DFT results

formula; space group; theory; V/N [Å3/atom]; lab value
barium cobaltite; C2, #5; r²SCAN+U; 13; BaCoO3 (P-6m2): volume = 13.11 Å³/atom (diffraction)
Cu2NiGeSe4; C2; DFT (r2SCAN); 21; -